DFT results

perovskite SrTiO3 with 1 Zn for Ti and 1 O vacancy in 4 formula units, lowest arrangement found, stress-free, space group Cm, pseudocubic axes a ≤ b ≤ c by DFT-LDA (remark: not checked against measurements) => a-axis length 3.850 Å, b-axis lattice constant 3.881 Å, c 3.894 Å, formula-unit volume 58.18 Å^3, average cation–anion–cation bond angle between linked octahedra 166.7 deg, greatest deviation of any interaxial angle from 90° 0.6 deg
zinc blende GaN doped with Hf on 6.25% of cation sites, charge-compensated by cation vacancies on 2.08% of cation sites, cell and ions relaxed to zero stress, single Ga44Hf3N48 SQS cell by DFT-LDA (remark: not checked against measurements) => cell length a 4.485 Å
SnNi2P (space group Pnma), b < c < a by r²SCAN => cell length a 12.934 Å, b lattice parameter 3.556 Å, c 5.045 Å
wurtzite GaN with In on 4.17% of the cation sites, stress-free, one quasi-random Ga46In2N48 cell by HSE (remark: not checked against measurements) => cell length a 3.199 Å, lattice parameter c 5.200 Å
Zn/V co-doped zinc-blende AlN (4.17% Zn and 2.08% V, as fractions of cation sites), cell and ions relaxed to zero stress, single Al45Zn2VN48 SQS cell by GGA-PBEsol (remark: not checked against measurements) => cell length a 4.387 Å
LiCaPb (space group P-6m2) by r²SCAN => cell length a 4.947 Å, c 10.955 Å; vs expt.: a = 4.933, c = 10.99 Å (293 K, diffraction)
wurtzite GaN, (0001) film at +2% biaxial strain by GGA-PBEsol (remark: not checked against measurements) => cell length a 3.246 Å, lattice parameter c 5.136 Å
Hf0.5Zr0.5O2 (polar orthorhombic Pca2₁) doped with La on 12.5% of the cation sublattice and charge-balanced by vacancies on 3.12% of O sites, cell and ions relaxed to zero stress, single Hf14Zr14La4O62 SQS cell by r²SCAN (remark: not checked against measurements) => cell length a 5.308 Å, b lattice parameter 5.125 Å, lattice parameter c 5.172 Å
h-BN-like Al0.75Sc0.25N with 12.5% Zr and 4.17% compensating vacancies on the cation sublattice, constrained to be planar, cell and ions relaxed to zero stress, single Al28Sc12Zr6N48 SQS cell by GGA-PBEsol (remark: not checked against measurements) => cell length a 3.462 Å, lattice parameter c 4.341 Å
δ-SnAu (space group P6_3/mmc) by RPBE => cell length a 4.460 Å, c 5.723 Å; vs expt.: a = 4.32, c = 5.52 Å (NiAs type)
rocksalt-structured AlN with 8.33% of its cation sites taken by Zn and 8.33% by Ti, cell and ions relaxed to zero stress, single Al40Zn4Ti4N48 SQS cell by r²SCAN+rVV10 (remark: not checked against measurements) => cell length a 4.080 Å
Al-substituted rutile TiO2 (16-f.u. supercell, 2 Al_Ti, 1 oxygen vacancy), (100) film, biaxial strain ε = +1%, minimum-energy configuration among those sampled, P1, ideal rutile coordinate system by DFT-LDA (remark: not checked against measurements; the rutile cell can't hold a distortion that may lower it) => a-axis length 4.480 Å, b-axis lattice constant 4.582 Å, c 2.941 Å, formula-unit volume 30.18 Å^3, greatest deviation of any interaxial angle from 90° 1.0 deg
wurtzite AlN:Si with 6.25% cation-site substitution and 2.08% of cation sites vacant for charge compensation, cell and ions relaxed to zero stress, single Al44Si3N48 SQS cell by DFT-LDA (remark: not checked against measurements) => cell length a 3.080 Å, lattice parameter c 4.938 Å
wurtzite GaN with Ca on 8.33% of the cation sites and Hf on 8.33% of the cation sites, (0001) film at 0% biaxial strain, one quasi-random Ga40Ca4Hf4N48 cell by GGA-PBEsol (remark: not checked against measurements) => cell length a 3.266 Å, lattice parameter c 5.230 Å
layered hexagonal (held flat) AlN with Sc on 50% of the cation sites, clamped to the wurtzite phase's (0001) plane at -1% biaxial strain, one quasi-random Al24Sc24N48 cell by r²SCAN (remark: not checked against measurements) => cell length a 3.343 Å, lattice parameter c 4.525 Å
polar orthorhombic (Pca21) ZrO2 with Sc on 6.25% of the cation sites and compensating vacancies on 1.56% of the O sites, (111) film at +3% biaxial strain, one quasi-random Zr30Sc2O63 cell by GGA-PBEsol (remark: not checked against measurements; the polar phase is strongly distorted) => cell length a 5.305 Å, b lattice parameter 5.109 Å, lattice parameter c 5.127 Å